In$_{4}$GaAsSb$_{4}$ [#44], at 4.5 GPa
functional: r2SCAN meta-GGA
average volume per atom: 30.1 Å³ per atom

MgSc$_{2}$HfN$_{4}$ [#10], +2% uniaxial strain parallel to [100]
functional: PET-OMAD-S (machine-learned potential)
average volume per atom: 11.2 Å³ per atom

vacancy-ordered double perovskite Rb$_{2}$SnBr$_{6}$, biaxial ε$_{∥}$ = +1.5%, (001) plane
functional: r2SCAN meta-GGA
average volume per atom: 35.0 Å³ per atom

InGa$_{3}$PSb$_{2}$As [#25], -3% uniaxial strain parallel to [001]
functional: MS1
average volume per atom: 26.3 Å³ per atom

Sc$_{3}$GaN$_{4}$ [#65], biaxial ε$_{∥}$ = -0.5%, (010) plane
functional: PET-OMAD-S (machine-learned potential)
average volume per atom: 10.7 Å³ per atom

PbGe [#156]
functional: r2SCAN meta-GGA
average volume per atom: 31.9 Å³ per atom

InVO$_{4}$ [#63], biaxial ε$_{∥}$ = +1.5%, (100) plane
functional: PET-MAD-S 1.6+D3(BJ) (machine-learned potential)
average volume per atom: 13.7 Å³ per atom
expt.: unstrained InVO4 (Cmcm): volume 13.53 Å³/atom (diffraction)

Be3HgTe4 [P-43m]
functional: GFN1-xTB (tight binding)
average volume per atom: 23.8 Å³ per atom